Calculated properties

[SCAN] tetragonal Pb4S2SeTe (No. 121): directionally averaged hole effective mass (harmonic mean) = 0.548 m_e
[hybrid DFT (HSE06)] tetragonal HgCoC4N4Se4 (No. 82), under biaxial strain of +1.6% in the (001) plane, other dimensions fixed: directionally averaged hole effective mass (harmonic mean) = 2.746 m_e, largest local spin magnetic moment μ_spin = 2.607 μB, strain-induced change in total energy = 0.778 meV per atom, ⟨σ∥⟩ (tension positive) = 0.308 GPa
[DFT-PBEsol] Sr2BiI (R-3m): directionally averaged hole effective mass (harmonic mean) = 0.330 m_e, Voigt–Reuss–Hill shear modulus = 13.37 GPa, aggregate Young's modulus Y (VRH) = 33.57 GPa, single-crystal elastic constant C11 = 44.86 GPa, single-crystal elastic constant C12 = 14.97 GPa
[r²SCAN+D3(BJ)] cinnabar-type HgSe, shear strain of +3.6% between the [11-20] and [1-100] directions: directionally averaged hole effective mass (harmonic mean) = 0.812 m_e, median optical excitation energy = 3.756 eV, strain-induced change in total energy = 1.578 meV per atom, shear stress σs = 0.533 GPa; vs lab value: unstrained HgSe (zinc blende, F-43m): hole mass 0.78 m_e
[hybrid DFT (HSE06)] orthorhombic Mg3MoN4 (No. 31) (remark: doubtful): directionally averaged hole effective mass (harmonic mean) = 1.576 m_e
[DFT (r2SCAN)] hexagonal BaGeTeO6 (No. 188): directionally averaged hole effective mass (harmonic mean) = 1.705 m_e
[TASK] orthorhombic RbLi2BrCl2 (No. 71) (remark: doubtful): directionally averaged hole effective mass (harmonic mean) = 1.877 m_e
[DFT (r2SCAN)] Au2CdSiSe4 (Pmn21) (remark: doubtful): directionally averaged hole effective mass (harmonic mean) = 0.659 m_e
[DFT (r2SCAN)] CaPb2Te3 (Immm), on the lattice of CaSn2Te3: directionally averaged hole effective mass (harmonic mean) = 0.163 m_e, Voigt–Reuss–Hill shear modulus = 27.12 GPa, aggregate Young's modulus Y (VRH) = 69.07 GPa, VRH Poisson's ratio = 0.274, longitudinal acoustic velocity (polycrystalline average) = 3.504 km/s
[TASK] CO2 phase III: directionally averaged hole effective mass (harmonic mean) = 3.597 m_e
[DFT-PBEsol] Ba2ScBiO6 (Fm-3m) (remark: doubtful): directionally averaged hole effective mass (harmonic mean) = 1.125 m_e
[r²SCAN-L] tetragonal Sr4TeSe3 (No. 123): directionally averaged hole effective mass (harmonic mean) = 0.454 m_e
[DFT (r2SCAN)] tetragonal BeCd3S4 (No. 121): directionally averaged hole effective mass (harmonic mean) = 0.430 m_e
[SCAN] rhombohedral Ca4As2HBr (No. 166): directionally averaged hole effective mass (harmonic mean) = 0.768 m_e
[DFT (r2SCAN)] Mg2AgAuS4 (Cmmm) (remark: doubtful: the gap is so narrow that the bands may be inverted): directionally averaged hole effective mass (harmonic mean) = 0.663 m_e
[DFT-PBEsol] orthorhombic Zn2SnGeN4 (No. 31), biaxially strained by +2.25% in the (010) plane: directionally averaged hole effective mass (harmonic mean) = 0.241 m_e, strain-induced change in total energy = 11.79 meV per atom, ⟨σ∥⟩ (tension positive) = 6.809 GPa
[r²SCAN+D3(BJ)] monoclinic Zn2SO4 (No. 13): directionally averaged hole effective mass (harmonic mean) = 0.691 m_e
[DFT (r2SCAN)] NiCrF5 (C2/c) (remark: doubtful): directionally averaged hole effective mass (harmonic mean) = 4.386 m_e
[DFT-PBEsol] alpha-MnSO4, shear strain of +4.5% between the [010] and [100] directions: directionally averaged hole effective mass (harmonic mean) = 1.251 m_e, largest local spin magnetic moment μ_spin = 4.520 μB, strain-induced change in total energy = 2.270 meV per atom, shear stress σs = 1.348 GPa; vs lab value: unstrained MnSO4 (Cmcm): ordered moment 4.8 μB (for Mn, 4.2 K, neutron powder diffraction)
[r²SCAN+D3(BJ)] trigonal ZrSn3S8 (No. 156) (remark: doubtful): directionally averaged hole effective mass (harmonic mean) = 0.430 m_e
[DFT-PBEsol] monoclinic NiWO4 (No. 13), +4.5% axial strain along [010] at fixed cross-section (remark: doubtful): directionally averaged hole effective mass (harmonic mean) = 1.065 m_e
[hybrid DFT (HSE06)] K5AgAs2 (R-3m), on the lattice of Rb5AgAs2 (remark: doubtful): directionally averaged hole effective mass (harmonic mean) = 1.062 m_e
[hybrid DFT (HSE06)] Ba2CN2H2 (P-3m1) (remark: doubtful: two programs disagree under PBEsol): directionally averaged hole effective mass (harmonic mean) = 1.328 m_e
[DFT (LDA)] monoclinic Ba2Si3O8 (No. 4) (remark: doubtful): directionally averaged hole effective mass (harmonic mean) = 4.643 m_e